Sc5AlN6 in P31m by DFT (PBE) -> electron band mass 0.48 m₀
BaSrHfSnO6 in F-43m by MACE-MPA-0 (machine-learned potential) -> average volume per atom 14.3 Å^3/atom
GeSi2N4 in Pm by PBE+D3 -> harmonic mean of the directional hole effective masses 1.096 m₀
indium phosphide, (001)-plane biaxial strain: -1.5% by CHGNet 0.3.0 (machine-learned potential) -> E_strain 1.477 meV per atom, mean in-plane stress σ∥ (positive = tensile) -0.475 GPa
TiNbMo2 in C2/m, sheared by +4.5% between the [001] and [010] axes by DFT (PBE) -> lowest optical-branch frequency at the BZ center (negative for an imaginary mode) 157.2 cm-1
Nb2RuAg in P4/mmm by vdW-DF2 -> electronic density of states near the Fermi level (within about 0.2 eV) 1.082 states/eV per atom, average Fermi velocity 3.423 10⁵ m/s
hcp technetium in P6_3/mmc, uniaxial strain ε = -1.2% along [1-100] by DFT (PBE) -> average volume per atom 14.5 Å^3/atom; vs observed: unstrained Tc (P63/mmc): volume 14.30 Å³/atom (diffraction)
YScTa2O8 in P2, (001)-plane biaxial strain: +1% by DFT (PBEsol) (remark: doubtful) -> electron band mass 1.91 m₀
Cs2AuMnCl6 in P-3m1, at 4 gigapascals by DFT (PBEsol) -> magnetization M 0.42 μB/atom
Nb4VN5 in I4/m by DFT (PBEsol) -> magnetization M 0.12 μB/atom
BiVS4 in P2/m, (100)-plane biaxial strain: +3% by PBE+D3(BJ) -> electronic density of states near the Fermi level (within about 0.2 eV) 0.408 states/eV per atom, spin polarization P close to the Fermi level 50.15 %, maximum local spin moment 0.367 μ_B, E_strain 15.30 meV per atom, mean in-plane stress σ∥ (positive = tensile) 3.971 GPa
AuAsO2 in R-3m by DFT-LDA -> average volume per atom 13.8 Å^3/atom
K3Ta2NbO9 in P4/mmm, sheared by +6.75% between the [100] and [001] axes by SevenNet-l3i5 (machine-learned potential) -> E_strain 15.90 meV per atom, stress in shear 5.770 GPa
PdNiSn2 in Pmn2_1 by PET-OMat-S (machine-learned potential) -> average volume per atom 18.5 Å^3/atom
gamma-stannous fluoride, uniaxial strain ε = +1.5% along [001] by DFT (PBEsol) -> harmonic mean of the directional hole effective masses 1.721 m₀, E_strain 0.127 meV per atom, σ (uniaxial, tension positive) 0.468 GPa
orthorhombic lanthanum manganite by DFT (r2SCAN) -> electronic density of states near the Fermi level (within about 0.4 eV) 0.114 states/eV per atom, spin polarization P close to the Fermi level 99.92 %, maximum local spin moment 3.763 μ_B; vs observed: ordered moment 3.9 μB (perovskite, for Mn)
Hf2ZrTiSi4 in Pm, (010)-plane biaxial strain: +1.6% by DFT (PBE) -> electronic density of states near the Fermi level (within about 0.2 eV) 0.291 states/eV per atom, E_strain 7.004 meV per atom, mean in-plane stress σ∥ (positive = tensile) 4.019 GPa
HfSTe in P3m1, uniaxial [11-20] strain of +2%, laterally clamped by PBE+D3(BJ) -> electronic density of states near the Fermi level (within about 0.2 eV) 0.186 states/eV per atom, average Fermi velocity 3.615 10⁵ m/s, E_strain 2.736 meV per atom, σ (uniaxial, tension positive) 1.904 GPa
BaSnCO in P3m1, at 2 GPa by DFT (PBEsol) -> average volume per atom 19.7 Å^3/atom
GeTaCSn in P3m1, at 2 gigapascals by DFT (PBEsol) -> average volume per atom 18.6 Å^3/atom
YSc3InN5 in Cm, uniaxial [010] strain of +3.6%, laterally clamped by DFT-LDA -> harmonic mean of the directional hole effective masses 0.540 m₀, E_strain 17.80 meV per atom, σ (uniaxial, tension positive) 13.22 GPa
K2NaCl3 in P-3m1, (0001)-plane biaxial strain: -2.4% by DFT (PBE) -> lowest optical-branch frequency at the BZ center (negative for an imaginary mode) 73.84 cm-1, ε∞ (isotropic average) 2.391, directionally averaged long-wavelength refractive index 1.546, optical birefringence (extraordinary minus ordinary) 0.010
L21 NbFe2Al, (001)-plane biaxial strain: -0.75% by PET-OMat-S (machine-learned potential) -> lowest optical-branch frequency at the BZ center (negative for an imaginary mode) 230.4 cm-1
Pb3ZrTi2O9 in Cmm2, +6.75% shear strain between [010] and [100] by DFT (PBE) -> average nearest-neighbor distance 2.015 Å, minimum first-shell coordination distance d_min of Pb 2.466 Å, maximum first-shell bond length around lead 2.907 Å